DFT results

| compound | symmetry | system | experiment | functional | remark | result |
|---|---|---|---|---|---|---|
| CoCu2In | No. 123 | - | - | revTPSS | - | mean Fermi speed 3.403 10⁵ m/s |
| GeTiO3 | R-3 | - | - | DFT (PBEsol) | - | lowest q = 0 optical phonon frequency ν_opt (minus sign if imaginary) 99.02 cm-1; mean electronic dielectric constant ε_∞ 6.150; mean long-wavelength refractive index 2.480 |
| O3-sodium cobalt oxide | - | at 10 GPa | - | revPBE | - | atomic volume 9.3 Å³/atom |
| cupric oxide | No. 64 | +2.4% biaxial strain in the (001) plane | unstrained CuO (C2/c): volume = 10.13 Å³/atom (diffraction) | rev-vdW-DF2 | - | atomic volume 10.7 Å³/atom |
| strontium aluminum tantalate | No. 123 | -1% uniaxial strain along [100] | - | PET-MAD-S 1.6 (machine-learned potential) | - | E_strain 1.231 meV per atom; σ (uniaxial, tension positive) -3.326 GPa |
| löllingite (iron diarsenide) | - | - | volume = 15.23 Å³/atom (diffraction) | WC | - | atomic volume 15.0 Å³/atom |
| Mg2CdZnO4 | No. 123 | +1% biaxial strain in the (110) plane | - | DFT (PBEsol) | - | a 4.408 angstrom; lattice parameter c 4.446 angstrom; ρ 5.583 g cm⁻³; average nearest-neighbor distance 2.204 angstrom; shortest bond length from Mg to its first coordination sphere 2.204 angstrom; longest Mg bond length in the first coordination shell 2.223 angstrom |
| TiNiSi2 | P4/mmm | - | - | DFT-LDA | without LO-TO splitting | maximum zone-center phonon frequency (no LO-TO splitting) 426 cm-1 |
| IrNi7Si4 | No. 164 | - | - | WC | doubtful: it includes the strain energy of another functional's geometry | enthalpy of formation -0.53 eV/atom |
| Sc2TaNbO8 | P2 | -2.25% uniaxial strain along [001] | - | r2SCAN meta-GGA | - | longest O bond length in the first coordination shell 2.211 angstrom; average lateral strain 0.701 % |
| NaLiAu2 | P4/mmm | at 2 GPa | - | DFT (PBEsol) | - | DOS near E_F (about ±0.2 eV) 0.271 states/eV per atom |
| CdNiO2 | No. 166 | +2.4% biaxial strain in the (0001) plane, other dimensions held | - | PBE+U | - | total magnetic moment per atom 0.00 μ_B/atom |
| AgCu4As3S4 | No. 6 | at 4 GPa | - | DFT (PBE) | - | DOS near E_F (about ±0.4 eV) 0.280 states/eV per atom |
| Ba4SbNbS8 | C2/m | +1.2% uniaxial strain along [010] | - | SevenNet-l3i5 (machine-learned potential) | - | atomic volume 28.8 Å³/atom |
| rock-salt NbC | Fm-3m | on the lattice of NbN | unstrained NbC (B1, Fm-3m): shear modulus = 188 GPa (300 K); unstrained NbC (Fm-3m): Young's modulus = 580 GPa; unstrained NbC (rock salt, Fm-3m): C11 = 620 GPa (single crystal), C12 = 200 GPa (single crystal), C44 = 150 GPa (single crystal) | PET-MAD-S 1.6 (machine-learned potential) | - | G_VRH 129.1 GPa; VRH Young's modulus 334.4 GPa; C11 638.1 GPa; C12 88.75 GPa; C44 73.66 GPa |
| calcium disilicide | No. 212 | on the lattice of SrSi2 | - | PET-OMat-S (machine-learned potential) | - | longitudinal wave velocity of the polycrystalline aggregate 5.246 km/s; polycrystalline shear wave velocity 2.544 km/s; Debye temperature derived from elastic moduli 297.1 K |
| ZnO | F-43m | - | ZnO (P63mc): volume = 11.90 Å³/atom (293 K, diffraction) | PBE+U | - | atomic volume 12.3 Å³/atom |
| Ga2AlPAs2 | No. 156 | - | - | DFT (PBEsol) | - | enthalpy of formation -0.39 eV/atom |
| ordered SnS1.5Se0.5 | No. 156 | - | - | PBE+D3(BJ) | - | a 3.711 angstrom; lattice parameter c 11.73 angstrom; ρ 4.897 g cm⁻³; average nearest-neighbor distance 2.613 angstrom; shortest bond length from Se to its first coordination sphere 2.691 angstrom; longest Se bond length in the first coordination shell 2.691 angstrom |
| ZrHfCN | No. 8 | - | - | DFT (PBEsol) | - | atomic volume 12.1 Å³/atom |
| B3 aluminum phosphide | - | - | - | r2SCAN meta-GGA | - | atomic volume 20.6 Å³/atom |
| PdNi | No. 221 | - | - | MACE-MPA-0 (machine-learned potential) | without LO-TO splitting | maximum zone-center phonon frequency (no LO-TO splitting) 197 cm-1 |
| CuSn3 | No. 12 | at 2 GPa | - | DFT (PBEsol) | - | atomic volume 22.0 Å³/atom |
| Cd3SnTe4 | No. 74 | - | - | PET-OMAD-S (machine-learned potential) | - | incompressibility 49 GPa |